Compound	Symmetry	System	Method	Remark	Result	lab value
Pb₂CdSn₂S₅	No. 166	-	DFT-HSE06	-	computed smallest direct gap 0.672 eV	-
GaIn₄As₃P₂	No. 160	-	DFT-r2SCAN	-	density 5.157 g/cm³; mean distance to the nearest neighbour 2.547 Å; lattice constant a 4.199 Å; lattice constant c 51.61 Å; mean distance from the P site to its 4 nearest neighbours 2.546 Å	-
Y₃ScC₂S₂	No. 156	-	DFT-PBEsol	-	elastic constant C33 244.7 GPa; elastic constant C44 80.26 GPa; Poisson's ratio (Hill average) 0.223; longitudinal speed of sound in a polycrystal 6.874 km/s; transverse speed of sound in a polycrystal 4.103 km/s; elastic Debye temperature 519.2 K	-
PbCdSn₂Se₄	No. 10	+1.5% [100] uniaxial strain	PET-MAD-S 1.6 (machine-learned potential)	-	volume 27.0 Å³/atom	-
CaCd₃O₄	No. 65	-	DFT-r2SCAN	-	volume 13.2 Å³/atom	-
Mg₂NiCu	No. 225	-	SCAN+rVV10	-	density of states within about 0.2 eV of the Fermi level 0.407 states/eV per atom; mean Fermi velocity 8.041 10⁵ m/s	-
Si11C	P3m1	-	optPBE-vdW	-	density of states within about 0.4 eV of the Fermi level 0.068 states/eV per atom	-
ScCdGa	No. 187	-	DFT-PBEsol	without LO-TO splitting	top optical phonon 206 cm-1	-
NaAgAl₂S₂Te₂	No. 5	-	DFT-HSE06	-	computed smallest direct gap 2.799 eV	-
SrInFeF₆	No. 156	at the lattice parameters of BaInFeF₆	DFT-HSE06	-	largest spin moment on one atom 4.252 μB	-
MgTaCu₂	No. 123	-	MACE-MPA-0 (machine-learned potential)	-	volume 15.1 Å³/atom	-
Be2SSe	P-4m2	+1.6% uniaxial strain along [110]	CHGNet 0.3.0 (machine-learned potential)	-	volume 16.0 Å³/atom	-
NaAlS₂	No. 15	at the lattice parameters of InAlS₂	DFT-HSE06	without LO-TO splitting	top optical phonon 517 cm-1	-
SrFeN	No. 129	-	WC	doubtful: it includes the strain energy of another functional's geometry	energy of formation -0.25 eV/atom	-
NbCo₄Al	No. 216	+0.75% [001] uniaxial strain	SG4	-	volume 11.8 Å³/atom	-
Ca3Al2Te6	R3	-	DFT-PBEsol	-	bulk modulus 19 GPa	-
TiMnRhPb	No. 216	-	DFT (LDA)	-	volume 14.8 Å³/atom	-
Nb6MoPt	Pm-3	-	DFT-r2SCAN	-	phonon-limited resistivity at 300 K 50.3 μΩ cm	-
Ir₄RhAl₅	No. 83	-	DFT-r2SCAN	-	volume 13.4 Å³/atom	-
HfPt₈	No. 139	-	SevenNet-0 (machine-learned potential)	-	bulk modulus 226 GPa	-
6H-plumbous iodide	-	-	MS2	-	computed smallest direct gap 2.483 eV	PbI2 (P-3m1): band gap = 2.32 eV (298 K, direct)
GaGeBi	R-3m	-	MACE-MPA-0 (machine-learned potential)	-	elastic constant C44 11.63 GPa; Poisson's ratio (Hill average) 0.360; longitudinal speed of sound in a polycrystal 2.979 km/s; transverse speed of sound in a polycrystal 1.394 km/s; elastic Debye temperature 150.8 K	-
Co₂RhNi₃Mg₆	No. 71	(001) plane strained biaxially by -1%	DFT-r2SCAN	-	longest distance from Mg to its first shell of neighbours 2.635 Å; strain normal to the (001) plane 0.568 %	-
OF₂ (oxygen difluoride)	No. 141	-	DD-r2SCANH	-	computed smallest direct gap 12.28 eV	-
BaCdCu₂P₂	No. 164	-	PET-OMat-S (machine-learned potential)	-	lowest optical phonon at the zone centre (negative if imaginary) 71.52 cm⁻¹	-
PbMg₃SSe₃	No. 25	-	PET-OMat-S (machine-learned potential)	-	shear modulus (Hill average) 6.68 GPa; Young's modulus (Hill average) 18.99 GPa; Poisson's ratio (Hill average) 0.421; longitudinal speed of sound in a polycrystal 3.518 km/s; transverse speed of sound in a polycrystal 1.297 km/s; elastic Debye temperature 143.2 K	-
Mg₃BN₃ (magnesium boronitride)	No. 123	initial symmetry P4/mmm	PET-OMat-S (machine-learned potential)	-	volume 10.9 Å³/atom	Mg3BN3 (P63/mmc): volume = 12.46 Å³/atom (diffraction)
Ta₂VB₄	No. 71	-	DFT-HSE06	-	density of states within about 0.2 eV of the Fermi level 0.269 states/eV per atom; shear modulus (Hill average) 227.2 GPa; Young's modulus (Hill average) 546.0 GPa; Poisson's ratio (Hill average) 0.201; longitudinal speed of sound in a polycrystal 7.393 km/s; transverse speed of sound in a polycrystal 4.522 km/s	-
Ta₃Nb₂	No. 166	-	DFT-HSE06	-	energy of formation -0.01 eV/atom	-
TaNbBi₂	No. 25	(010) plane strained biaxially by -2%	DFT-PBEsol	doubtful: it relaxed to a cell whose proportions differ from the given one's by over 8%; without LO-TO splitting	top optical phonon 219 cm-1	-
MgSc₂Au	No. 123	-	DFT-r2SCAN	-	energy of formation -0.48 eV/atom	-
SnGe₂Si₅	No. 111	-1% [001] uniaxial strain	WC	-	computed band gap 0.00 eV	-